DFT results

1. GdTixFe1−xO3 (x = 0.25) (#62), random mixed crystal: r2SCAN+U volume 11.7 Å³/atom
2. MnCoAs (Pnma): r2SCAN meta-GGA volume 13.3 Å³/atom
3. monoclinic ZnMoO4: r2SCAN meta-GGA volume 10.9 Å³/atom; vs expt.: ZnMoO4 (P-1): volume = 14.27 Å³/atom (diffraction)
4. Ir1−xCux (x = 0.746) (#225), random mixed crystal: r2SCAN meta-GGA volume 12.3 Å³/atom
5. orthorhombic InGaS3 (#36): r2SCAN+rVV10 volume 22.3 Å³/atom
6. TaxNi1−xB (x = 0.733) (#63), random mixed crystal: r2SCAN meta-GGA volume 10.6 Å³/atom
7. orthorhombic-I ZrO2 (Pbca): r2SCAN meta-GGA volume 11.3 Å³/atom; vs expt.: ZrO2 (P21/c): volume = 11.72 Å³/atom (diffraction)
8. LaLuxSc1−xO3 (x = 0.625) (#62), random mixed crystal: r2SCAN meta-GGA volume 14.2 Å³/atom
9. Nb3In0.5Bi0.5 (#223), random mixed crystal: r2SCAN meta-GGA volume 19.0 Å³/atom
10. Ba2Sc2P2O (I4/mmm): r2SCAN+rVV10 volume 26.7 Å³/atom
11. GdxY1−xNbO4 (x = 0.875) (#15), random mixed crystal: r2SCAN meta-GGA volume 12.7 Å³/atom
12. Sc0.25Y0.75B12 (#225), random mixed crystal: r2SCAN meta-GGA volume 8.0 Å³/atom
13. InTaxNb1−xO4 (x = 0.1) (#13), random mixed crystal: r2SCAN meta-GGA volume 12.1 Å³/atom
14. orthorhombic La3NbO4Se2F2 (#62): r2SCAN meta-GGA volume 17.2 Å³/atom
15. Si1−xSnx (x = 0.033) (#227), random mixed crystal: r2SCAN meta-GGA volume 20.6 Å³/atom
16. rhombohedral Ba3Al3P5 (#167): r2SCAN+rVV10 volume 27.0 Å³/atom; vs expt.: volume = 26.99 Å³/atom (200 K, diffraction)
17. orthorhombic Ce3ScO4Br4 (#38): r2SCAN+rVV10 volume 20.3 Å³/atom
18. rhombohedral Sc2GeN (#166): r2SCAN meta-GGA volume 15.3 Å³/atom
19. Nb2MoS6 (C2/m): r2SCAN+rVV10 volume 19.5 Å³/atom
20. monoclinic Tl4BiBr7 (#12): r2SCAN+rVV10 volume 34.4 Å³/atom
21. orthorhombic W3O7(PO4) (#19): r2SCAN+U volume 13.8 Å³/atom; vs expt.: volume = 13.63 Å³/atom (diffraction)
22. YxSc1−xVO4 (x = 0.5) (#88), random mixed crystal: r2SCAN meta-GGA volume 11.1 Å³/atom
23. In0.896Ga0.104Se (R3m), random alloy: r2SCAN+rVV10 volume 28.9 Å³/atom
24. trigonal NbTeSe (#156): r2SCAN+rVV10 volume 24.5 Å³/atom
25. monoclinic GaTe (C2/m): r2SCAN+rVV10 volume 30.4 Å³/atom; vs expt.: volume = 29.94 Å³/atom (diffraction)
26. hexagonal PuI2 (#186): r2SCAN+rVV10 volume 38.6 Å³/atom
27. Hf0.95Ti0.05O2 (P21/c), random alloy: r2SCAN meta-GGA volume 11.4 Å³/atom
28. HfMn0.5Al1.5 (P63/mmc), random alloy: r2SCAN meta-GGA volume 16.9 Å³/atom
29. rhombohedral HgGaSbTe (#160): r2SCAN+rVV10 volume 31.3 Å³/atom
30. WxZr1−xS2 (x = 0.95) (#160), random mixed crystal: r2SCAN+rVV10 volume 18.2 Å³/atom
31. tetragonal AgIn2AsS2 (#119): r2SCAN+rVV10 volume 25.5 Å³/atom
32. pyrochlore Lu2Sn2O7: r2SCAN meta-GGA volume 12.4 Å³/atom